Computed values

[GGA-PBE] Sc3Ga2N5 (space group C2/m), -2.25% biaxial strain in the (001) plane: calculated band gap = 1.08 eV
[HSE06@PBE] ordered W₀.₅Mo₀.₅S₁.₅Se₀.₅ (space group P3m1): calculated band gap = 1.20 eV
[GGA-PBEsol] L10 NiFe, under biaxial strain of -2% in the (001) plane: calculated band gap = 0.00 eV
[HSE] hexagonal ZnSe: calculated band gap = 2.50 eV; vs measured: band gap 2.79 eV (wurtzite, 300 K, direct)
[r²SCAN] ZnZrO3 (space group R3c): calculated band gap = 4.21 eV
[GGA-PBEsol] Ta2WC3 (space group C2/m), +1% biaxial strain in the (001) plane, other dimensions held: calculated band gap = 0.00 eV
[GW (G0W0 from PBE)] CsBiO₂ (space group R3̄m): calculated band gap = 1.31 eV
[DFT-LDA] ordered AlTe₀.₅Se₀.₂₅S₀.₂₅ (space group P3m1): calculated band gap = 0.75 eV
[HSE06@PBE] Pb2LaNbO6 (space group Pmm2): calculated band gap = 2.92 eV
[r2SCANh] InGaPAs (space group P3m1): calculated band gap = 0.75 eV
[HSE] double perovskite Ba₂YBiO₆ (space group Fm3̄m), pressurized to 2.5 GPa: calculated band gap = 4.05 eV
[r²SCAN] L10 AgAu (space group P4/mmm), +2% uniaxial strain along [100], other dimensions held: calculated band gap = 0.00 eV
[HSE06@PBE] YInB2N4 (space group Cm), at 10 GPa: calculated band gap = 2.06 eV
[GGA-PBE] MoTiN₂ (space group R3̄m): calculated band gap = 0.00 eV
[B3LYP] Sn₃S₄Se₂ (space group P3̄m1), under biaxial strain of -0.75% in the (0001) plane: calculated band gap = 1.85 eV
[HSE06@PBE] ZnAl2O4 spinel (space group Fd-3m), +2.4% biaxial strain in the (001) plane, other dimensions held: calculated band gap = 5.57 eV
[AM05] Sc2O2Se (space group I4/mmm): calculated band gap = 1.14 eV
[DFT-LDA] Zn2SnGeO6 (space group R3): calculated band gap = 1.11 eV
[r2SCAN+D3(BJ)] moschelite (HgI): calculated band gap = 1.76 eV; vs measured: band gap 2.37 eV (at 300 K, by optical absorption, on a single crystal)
[GGA-PBE] MnNiAgGe (space group F-43m): calculated band gap = 0.00 eV
[mBJ] CsTlCl₃ (space group Fm3̄m), -1% [111] uniaxial strain: calculated band gap = 1.49 eV; vs measured: unstrained CsTlCl3 (perovskite): optical gap 2.5 eV (approximate value)
[r²SCAN] Ti₃V₂N₅ (space group R3̄m), +1% [0001] uniaxial strain: calculated band gap = 0.00 eV
[HSE06@PBE] InGa₂BN₄ (space group Cm), pressurized to 10 GPa: calculated band gap = 2.45 eV
[GGA-PBEsol] PbSnF₂Br₂ (space group P4mm): calculated band gap = 1.97 eV